Task: estimate the HSE06 result for BaO (P4/nmm).
Answer: theoretical band gap 4.8 eV
In experiments on BaO (Fm-3m), the band gap is 3.95 eV.

Q: What does r²SCAN give for Ni7Pd5 (C2/m)?
A: The volume is 13 Å³/atom.